Computed values

1. KPd2S3 (R-3m): HSE06 calculated lowest direct bandgap 1.87 eV, D_calc 4.17 g/cc
2. monoclinic CsSbSe2 (#14): HSE06 calculated lowest direct bandgap 2.19 eV
3. orthorhombic Ba3SiO (#62): HSE06 calculated lowest direct bandgap 0.66 eV
4. orthorhombic PdBa2O3 (#71): HSE06 calculated lowest direct bandgap 2.18 eV, D_calc 6.84 g/cc
5. tetragonal GaScLi2O4 (#119): HSE06 calculated lowest direct bandgap 5.81 eV
6. tetragonal FeBa3SbO7 (#107): r2SCAN+U calculated lowest direct bandgap 1.97 eV
7. cubic SrSiF6 (#225): r2SCAN calculated lowest direct bandgap 7.97 eV
8. orthorhombic CaBr2O6 (#43): HSE06 calculated lowest direct bandgap 6.08 eV
9. cubic VPb2F6 (#225): HSE06 calculated lowest direct bandgap 0.08 eV
10. tetragonal GaKS2 (#122): HSE06 calculated lowest direct bandgap 3.71 eV
11. cubic SrRa2TeO6 (#225): r2SCAN calculated lowest direct bandgap 3.98 eV
12. rhombohedral Fe2NiSiO6 (#146): r2SCAN+U calculated lowest direct bandgap 2.14 eV
13. rhombohedral WBaRa2O6 (#148): HSE06 calculated lowest direct bandgap 4.32 eV, D_calc 8.28 g/cc
14. NaPo (P63/mmc): HSE06 calculated lowest direct bandgap 0.11 eV
15. CsRbAl2Ti2O8 (P-4): r2SCAN calculated lowest direct bandgap 4.92 eV
16. orthorhombic Ir2TlTe2Cl3 (#63): HSE06 calculated lowest direct bandgap 2.14 eV
17. Ba2HgWO6 (C2): HSEsol calculated lowest direct bandgap 4.81 eV, D_calc 6.40 g/cc, ΔE vs. competing phases 70 meV/atom
18. hexagonal K3P (#194): HSEsol calculated lowest direct bandgap 0.92 eV, D_calc 1.81 g/cc, ΔE vs. competing phases -10 meV/atom
19. monoclinic KTcO5P (#15): HSE06 calculated lowest direct bandgap 2.50 eV, D_calc 4.12 g/cc
20. monoclinic TmO2H2Cl (#11): HSE06 (remark: 4f levels left out) calculated lowest direct bandgap 6.25 eV
21. orthorhombic MoVO5 (#40): HSE06 calculated lowest direct bandgap 2.91 eV; vs observed: MoVO5 (P4/n): optical gap = 0.9 eV (direct allowed extrapolation, lower of two edges, photoacoustic spectroscopy)
22. orthorhombic GaNaBr2Cl2 (#63): HSE06 calculated lowest direct bandgap 5.21 eV
23. monoclinic WTiCl6 (#5): r2SCAN+U calculated lowest direct bandgap 1.78 eV
24. Ag2PdO2 (Cmmm): HSE06 calculated lowest direct bandgap 2.27 eV, D_calc 5.65 g/cc
25. B2O3 (C2/c): HSE06 calculated lowest direct bandgap 7.66 eV
26. half-Heusler ScNiBi (F-43m): HSE06 calculated lowest direct bandgap 1.30 eV
27. monoclinic BaCsBr3 (#12): HSEsol calculated lowest direct bandgap 5.26 eV, D_calc 4.12 g/cc, ΔE vs. competing phases 29 meV/atom; vs observed: BaCsBr3 (phase not stated): density = 3.8 g/cm³ (single crystal, Eu-doped)
28. orthorhombic BiSrLi (#62): HSE06 calculated lowest direct bandgap 1.04 eV
29. Cu(OH)F (P212121): HSE06 calculated lowest direct bandgap 4.23 eV
30. cubic WZnSrBaO6 (#216): HSE06 calculated lowest direct bandgap 4.58 eV; vs observed: WZnSrBaO6 (Fm-3m): band gap = 3.5 eV (powder, 295 K, diffuse reflectance)
31. cubic GaCsF3 (#225): HSE06 calculated lowest direct bandgap 5.90 eV
32. rhombohedral SnMnSr2O6 (#148): HSE06 calculated lowest direct bandgap 2.64 eV